Compound; Symmetry; Method; Result; experimental value
RbAg2SbS4; P3221; r2SCAN+rVV10; volume 26.2 Å³/atom; volume = 26.49 Å³/atom (diffraction)
Cs2AgNbS4; Fddd; HSE06; calculated band gap 2.79 eV; -